Computed values

1. cassiterite (stannic oxide), -1% biaxial strain in the (001) plane: GGA-PBE ΔE vs. the undeformed cell 2.338 meV atom⁻¹, mean in-plane stress σ∥ (positive = tensile) -2.721 GPa
2. ZnAl₂P₂I₂ (No. 5), +1% biaxial strain in the (001) plane: HSE06@PBE computed band-gap energy 1.73 eV
3. Li2NbBiO6 (R-3), -3% biaxial strain in the (11-20) plane, other dimensions held: HSE06@PBE computed minimum direct band gap 3.666 eV
4. WSSe, 2D form, -1.2% biaxial strain in its plane: GGA-PBE (remark: without LO-TO splitting) top zone-centre optical mode 416 cm^-1
5. InGaO₃ (No. 161): HSE06@PBE computed band-gap energy 3.30 eV; vs observed: InGaO3 (β-Ga2O3 type, C2/m): band gap 3.3 eV (approximate)
6. TiVSi₄ (No. 38), +2.4% biaxial strain in the (010) plane: GGA-PBEsol electronic density of states near the Fermi level (within about 0.2 eV) 0.518 states/eV per atom, mean in-plane stress σ∥ (positive = tensile) 6.015 GPa
7. PrBiTe₂Cl₂ (No. 99), +1% uniaxial strain along [110]: PBE+D3(BJ) (remark: doubtful: the cells may be in different spin or electronic states, so their differences needn't come from the stated change) average transverse strain -0.112 %
8. Pt₃S₂Se₄ (No. 8): DFT-LDA shortest S–neighbor distance in the first coordination shell 2.393 Å, maximum first-shell bond length around sulfur 2.408 Å
9. Ga2PSb (R3m), at 2 GPa: r2SCAN meta-GGA computed band-gap energy 0.00 eV
10. ordered In₀.₅Al₀.₅N (No. 33): GGA-PBE direction-averaged hole mass mh (harmonic mean) 0.478 m_0
11. Mg₃Cu₂P₂S (No. 123): AM05 average volume per atom 15.9 Å³ per atom
12. Fe (I4/mmm): GGA-PBE average volume per atom 10.8 Å³ per atom; vs observed: Fe (Im-3m): volume 11.84 Å³/atom (diffraction)
13. Co (cobalt) (No. 225): GGA-PBEsol (remark: doubtful) Hill-averaged shear modulus GH 120.3 GPa, VRH Young's modulus 311.5 GPa, elastic modulus C11 347.7 GPa, elastic modulus C12 205.7 GPa, elastic modulus C44 171.3 GPa, ν_VRH 0.295; vs observed: Young's modulus 199.7 GPa (β (fcc), 298 K), C11 225 GPa (298 K), C12 160 GPa (298 K), C44 92 GPa (298 K), Poisson's ratio 0.337 (β (fcc), 298 K); Co (P63/mmc): shear modulus 75 GPa
14. NbMnB₄ (No. 47): LDA (VWN) electronic density of states near the Fermi level (within about 0.4 eV) 0.413 states/eV per atom, max. atomic spin moment ms 1.846 μ_B
15. ZrPtS₄ (No. 10), -4.5% biaxial strain in the (100) plane: PBE0@PBE computed band-gap energy 1.34 eV
16. BaH2 (Pnma): MACE-MPA-0 (machine-learned potential) Hill-averaged shear modulus GH 16.86 GPa, VRH Young's modulus 43.72 GPa, ν_VRH 0.296, longitudinal acoustic velocity (polycrystalline average) 3.721 km/s, S-wave velocity of the polycrystalline material 2.002 km/s, Debye temperature derived from elastic moduli 252.4 K